First-principles data

Fe2O4Zn in I4_1/amd, keeping the CdFe2O4 lattice by DFT (PBEsol) => largest spin moment on one atom 3.779 μB [lab value: unstrained Fe2O4Zn (spinel, Fd-3m): ordered moment = 4 μB (for Fe, extrapolated to 0 K)]
MnNaO2 in P-1, +1% [001] uniaxial strain, lateral dimensions fixed by DFT (PBE) => largest spin moment on one atom 3.069 μB, energy relative to the unstrained cell 0.605 meV/atom, uniaxial stress, positive in tension 1.674 GPa [lab value: unstrained MnNaO2 (P-1): ordered moment = 2.92 μB (for Mn, neutron powder diffraction)]
Cu5GdIn in Pnma by PBE+U => largest spin moment on one atom 6.930 μB
ilmenite-type MnO3Sn, +3% isotropic strain within the (0001) plane by SCAN => largest spin moment on one atom 4.517 μB